Computed values

r2SCAN predicts that orthorhombic tin selenide [No. 62] has a volume of 28.4 Å³ per atom. Measurements on SnSe (Fm-3m) find a volume of 27.27 Å³/atom (diffraction).
r2SCAN predicts that Ga1 Pt1 Ru1 Sc6 [No. 71] has a volume of 20.8 Å³ per atom.
r2SCAN gives Ca5 Ir2 Y1 [No. 13] a volume of 29.8 Å³ per atom.
PBE gives Gd2GaAsS2 [P-3m1] a volume of 25.1 Å³ per atom.